Calculated properties

Calculations on C substituting for N (site 4 of 4) in GeSi2N4 (R3m) (1 in 16) with PBE (remark: doubtful) yield a total spin magnetic moment of the cell of 0.375 μB and a maximum site-projected spin moment of 0.136 μB.
Calculations on a (100)-oriented surface of gamma-CuTi (6.2 Å film) with r2SCAN yield a near-Fermi-level density of states (DOS, window half-width ≈ 0.2 eV) of 0.991 states/eV per atom.
Calculations on a neutral Cl vacancy in beta-MgCl2 (P-3m1) (under +1% of biaxial strain in the (0001) plane, 27-atom cell, Mg-rich) with r²SCAN+D3(BJ) yield a defect formation energy of 1.69 eV.
Calculations on the Ga_Ge defect (site 2 of 2) in ordered Ge0.125Si0.875 (Pm, #6) (1 in 4) with PBEsol (remark: doubtful) yield a mean dopant–neighbour distance over the 4 closest atoms of 2.391 Å.
Calculations on a (11-20)-oriented surface of ordered PbS0.5Se0.5 (R-3m, #166) (8.5 Å film) with PBEsol yield an EA of 3.52 eV.
With PBE, we obtain for a (11-20)-oriented surface of α-germanium monotelluride (6.3 Å film) a surface energy of 0.32 J/m^2.
Calculations on ordered Ge0.5Si0.5O2 (P21/c, #14) with PBEsol yield a calculated band gap of 2.54 eV.
Calculations on a sheet of SnCuO2 (P4mm) (3 layers) with rVV10 yield an average nearest-neighbor distance ⟨dNN⟩ of 2.042 Å, a thickness d from the bottommost to the topmost atom of 10.32 Å and an avg. interlayer spacing of 4.374 Å.
Calculations on a (11-20)-oriented surface of CuLuS2 (P3m1, #156) (3.8 Å film) with PBEsol yield a VBM depth below vacuum of 5.18 eV.
With SevenNet-l3i5 (machine-learned potential), we obtain for the Sb_Te defect (site 4 of 5) in ZnCd5SeTe5 (P3m1, #156) (1 in 15) a substitution energy E_sub of 1.03 eV.
With PBE+D3(BJ), we obtain for TaAsBr (R3m) a near-Fermi-level density of states (DOS, window half-width ≈ 0.2 eV) of 0.961 states/eV per atom and a mean Fermi velocity ⟨vF⟩ of 2.091 10⁵ m/s.
With PW91, we obtain for SnHfScKO6 (Pm, #6) a volume of 14.1 Å3/atom.
With r²SCAN+rVV10, we obtain for the Y_Hf defect in Hf2CSn MAX phase (25% Y) a near-Fermi-level density of states (DOS, window half-width ≈ 0.4 eV) of 0.324 states/eV per atom.
With PBE, we obtain for the (11-20) surface of beta-NaS (P63/mmc) (11.3 Å film) an average nearest-neighbor distance ⟨dNN⟩ of 2.484 Å, a film thickness t from the outermost nuclear positions of 8.963 Å and a closest atom–atom distance of 2.166 Å.
With PET-OMAD-S (machine-learned potential), we obtain for ordered W0.5Mo0.5Si2 (C2/m, #12) a ΔHf of -0.52 eV/atom.
With GLLB-SC, we obtain for B1 calcium selenide a calculated smallest direct gap of 5.021 eV. Measurements on CaSe (Fm-3m) find a smallest direct gap of 4.9 eV.
With SevenNet-0 (machine-learned potential), we obtain for the N_O defect in Cu2O (copper(I) oxide) (P42/nnm, #134) (under +0.8% of biaxial strain in the (001) plane, 1 in 8) a substitution energy E_sub of 2.27 eV.
With PBE, we obtain for TiVMnCo (P4mm) a K0 of 197 GPa.
With HSE06@PBE, we obtain for the (001) surface of YNbO4 (P2/c) (8.0 Å film) a calculated band gap of 5.53 eV. Experiment gives bulk YNbO4 (C2/c) an optical gap of 4.1 eV (absorbance spectrum).
Calculations on a (010)-oriented surface of orthorhombic calcium chloride (Pnnm, #58) (6.5 Å film) with r²SCAN+D3(BJ) yield a VBM depth below vacuum of 8.08 eV.
Calculations on zinc-blende cadmium(II) oxide with PBE+D3(BJ) yield a volume of 16.7 Å3/atom. Experiment gives CdO (Fm-3m) a volume of 12.95 Å³/atom (diffraction).
With r2SCAN, we obtain for the Ga_Sn defect in cubic tin(II) telluride (1 in 16) (remark: doubtful) a substitution energy E_sub of -0.21 eV.
With PBEsol, we obtain for ordered TiMo0.5W0.5Fe4 (P3m1, #156) (remark: doubtful) a volume of 11.7 Å3/atom.
With LDA (VWN), we obtain for a sheet of 1T-TiSe2 (P-3m1) (2 layers) a near-Fermi-level density of states (DOS, window half-width ≈ 0.2 eV) of 0.298 states/eV per atom.
With vdW-DF-C09, we obtain for a freestanding sheet of ordered Sn0.5Si0.5STe0.25Se0.75 (remark: doubtful: it includes the strain energy of another functional's geometry) an E_mix (reference: SnSiS2Se2 and SnSiS2Te2 sheets of the same type) of 5.139 meV atom⁻¹.
With PBEsol, we obtain for CuSeO4 (copper(II) selenate) (Cmcm, #63) a maximum site-projected spin moment of 0.633 μB. In the lab, CuSeO4 (Pnma) shows an ordered moment of 0.9 μB (for Cu, give or take 0.1, at 7.2 K, by neutron diffraction, on a powder).
With PBE, we obtain for the (0001) surface of Rh2O3 (R-3c) (9.2 Å film) a VBM depth below vacuum of 4.98 eV.
Calculations on a (010)-oriented surface of ordered Ag2Se0.5Te0.5 (Pc, #7) (8.7 Å film) with PBEsol+D3(BJ) (remark: doubtful: it includes the strain energy of another functional's geometry) yield a surface energy of 0.95 J/m^2.
Calculations on a (11-20)-oriented surface of ordered Sn0.5Ge0.5S0.5Te0.5 (R3m, #160) (8.2 Å film) with HSE06@PBE yield an EA of 3.77 eV.
Calculations on a neutral Se-on-S antisite (site 2 of 7) in Mo4SeS7 (Cm) (24-atom cell) with HSE06@PBE yield a calculated largest energy gap near the Fermi level of 1.190 eV and a calculated energy gap between occupied and unoccupied states of 1.190 eV.
Calculations on SnGeO4 (P21/m) with rigid-ion Morse (force field) (remark: doubtful) yield a volume of 11.7 Å3/atom.
With HSE06@PBE, we obtain for a neutral O vacancy in Mg2SiO4 (Fd-3m) (28-atom cell) a calculated largest energy gap near the Fermi level of 3.594 eV and a calculated energy gap between occupied and unoccupied states of 3.594 eV. In experiments on undoped Mg2SiO4 (forsterite, Pnma), the band gap is 8.7 eV (300 K, normal-incidence specular reflectance).